Computed values

When Ga5 Y2 Zn1 (space group I4mm, #107) is calculated with DFT-r2SCAN, the volume is 19 Å³ per atom.
We ran r2SCAN+rVV10 on 2H-tantalum ditelluride and found that its volume is 28 Å³ per atom. As measured, TaTe2 (C2/m) has a volume of 26.32 Å³/atom (diffraction).
When Br6 Co1 K1 Y1 (space group C2, #5) is calculated with r2SCAN+U+rVV10, the volume is 33 Å³ per atom.
We ran DFT-r2SCAN on Ba3 In1 Sr6 (space group P21/m, #11) and found that its volume is 55 Å³ per atom.
We ran DFT-r2SCAN on ScRu4Sn6 (space group I-42m) and found that its volume is 21 Å³ per atom.
We ran r2SCAN+rVV10 on Na1 Nb1 O7 Se2 (space group Cmc21, #36) and found that its volume is 14 Å³ per atom.
We ran r2SCAN+rVV10 on Au1 Bi1 Mg1 Te3 (space group P21/m, #11) and found that its volume is 29 Å³ per atom.
We ran DFT-r2SCAN on Na2CaGe6O14 (space group C2) and found that its volume is 12 Å³ per atom.
When Cr1 Mo1 Ta4 (space group P4/mmm, #123) is calculated with DFT-r2SCAN, the volume is 17 Å³ per atom.
We ran DFT-r2SCAN on Sr2FePt4Ge3 (space group P-4m2) and found that its volume is 19 Å³ per atom.
We ran DFT-r2SCAN on cubic tin(IV) pyrophosphate (space group Pa-3, #205) and found that its volume is 14 Å³ per atom. Measurements on it find a volume of 14.04 Å³/atom (diffraction).
When Cu1 Pd3 Zn2 (space group P4/mmm, #123) is calculated with DFT-r2SCAN, the volume is 14 Å³ per atom.
We ran DFT-r2SCAN on Ag2 Pd1 Ti1 (space group P4mm, #99) and found that its volume is 17 Å³ per atom.
When Ca2 Mg1 Zn7 (space group P-4m2, #115) is calculated with DFT-r2SCAN, the volume is 19 Å³ per atom.
When Ba1 Co1 Cr1 P2 (space group I-4m2, #119) is calculated with DFT-r2SCAN, the volume is 19 Å³ per atom.
We ran r2SCAN+rVV10 on C16H24CdN8O8 (space group P-1, #2) and found that its volume is 9 Å³ per atom.